DFT results

formula & space group & functional & volume per atom [Å³/atom] & measured \\
\hline
orthorhombic SbBiO₄ & Cmcm & DFT-PBEsol & 14 & SbBiO4 (C2/c): volume = 12.86 Å³/atom (293 K, diffraction) \\